DFT results

With PET-OMat-S (machine-learned potential), we obtain for hexagonal IrGe (P6_3/mmc, #194) an average volume per atom of 16.6 Å³ per atom. In experiments on IrGe (Pnma), the volume is 15.37 Å³/atom (diffraction).

Calculations on cubic ZnRhIrTi (F-43m, #216) with DFT (LDA) (remark: doubtful: it includes the strain energy of another functional's geometry) yield a ΔEf of -0.77 eV per atom.